DFT results

| formula | symmetry | method | remark | ω_max(Γ) [1/cm] | experimental value |
|---|---|---|---|---|---|
| monoclinic Ga₂Al₂P₃Cl₃ | C2 | DFT-PBEsol | without LO-TO splitting | 434 | - |
| hexagonal HfMoN₂ | P6̄m2 | DFT-PBEsol | without LO-TO splitting | 552 | - |
| rhombohedral ordered In₀.₈Al₀.₂P | R3m | PET-MAD-S 1.6 (machine-learned potential) | without LO-TO splitting | 439 | - |
| trigonal SnSi₂Ge₃ | P3m1 | PET-OMAD-S (machine-learned potential) | without LO-TO splitting | 438 | - |
| monoclinic ordered In₀.₄Ga₀.₂Al₀.₄As | Cm | PET-MAD-S 1.6 (machine-learned potential) | without LO-TO splitting | 353 | - |
| tetragonal V₂RuFe | P4/mmm | DFT-PBEsol | without LO-TO splitting | 302 | - |
| tetragonal ordered Ga₀.₂Al₀.₈P | I4̄ | PET-OMat-S (machine-learned potential) | without LO-TO splitting | 428 | - |
| orthorhombic VMnB₂ | Amm2 | MACE-MPA-0 (machine-learned potential) | without LO-TO splitting | 704 | - |
| trigonal Hf₄Al₂CN | P3̄m1 | PET-OMat-S (machine-learned potential) | without LO-TO splitting | 612 | - |
| orthorhombic BaSrBi | Imm2 | DFT-PBE | without LO-TO splitting | 110 | - |
| orthorhombic In₃PAs₂ | C222₁ | DFT-PBEsol | without LO-TO splitting | 312 | - |
| SnGeSTe | Cm | PET-MAD-S 1.6 (machine-learned potential) | without LO-TO splitting | 226 | - |
| tetragonal CoCu₂ | I4/mmm | DFT-PBEsol | without LO-TO splitting | 258 | - |
| monoclinic PtNiCu₂ | C2/m | DFT-PBEsol | without LO-TO splitting | 263 | - |
| tetragonal CoAg₂Cu | P4mm | EAM (force field) | without LO-TO splitting | 238 | - |
| CaZrAl2Pb2 | I4mm | DFT (LDA) | without LO-TO splitting | 292 | - |
| monoclinic HfSnS₂Se₂ | P2/m | SevenNet-0+D3(BJ) (machine-learned potential) | without LO-TO splitting | 279 | - |
| orthorhombic ordered Hf₀.₂Ti₀.₈N | Immm | SevenNet-0 (machine-learned potential) | without LO-TO splitting | 563 | - |
| MoNi | P4/mmm | DFT-PBEsol | without LO-TO splitting | 246 | - |
| trigonal CoPtNi | P3m1 | MACE-MPA-0 (machine-learned potential) | without LO-TO splitting | 248 | - |
| monoclinic In₄Ga₂Se₅S | Cm | PET-MAD-S 1.6+D3(BJ) (machine-learned potential) | without LO-TO splitting | 315 | - |
| Nb2VCN2 | I4/mmm | PET-OMat-S (machine-learned potential) | without LO-TO splitting | 777 | - |
| monoclinic In₅GaAs₆ | Cm | PET-OMat-S+D3(BJ) (machine-learned potential) | without LO-TO splitting | 235 | - |
| rhombohedral GaAlAsBi | R3m | PET-OMat-S (machine-learned potential) | without LO-TO splitting | 334 | - |
| trigonal CdAl₂HfO₆ | P3̄m1 | DFT-PBE | without LO-TO splitting | 915 | - |
| trigonal InGaAlAs₃ | P3m1 | PET-OMat-S (machine-learned potential) | without LO-TO splitting | 345 | - |
| rhombohedral ordered Mg₀.₅Hg₀.₅S | R3m | DFT-PBE | without LO-TO splitting | 316 | - |
| VMoGe4 | P21/m | PET-MAD-S 1.6 (machine-learned potential) | without LO-TO splitting | 342 | - |
| rhombohedral HfSn₂S₆ | R3̄ | PET-OMat-S+D3(BJ) (machine-learned potential) | without LO-TO splitting | 326 | - |
| rhombohedral copper indium diselenide | R3m | PET-MAD-S 1.6 (machine-learned potential) | without LO-TO splitting | 238 | CuInSe2 (I-42d): highest zone-centre phonon 212 cm⁻¹ (unpolarised far-infrared reflectivity) |
| tetragonal Y₂Sc₂InN₅ | I4mm | DFT-PBEsol | without LO-TO splitting | 628 | - |
| monoclinic ordered In₀.₈Ga₀.₂Te | C2/m | MACE-MPA-0 (machine-learned potential) | without LO-TO splitting | 101 | - |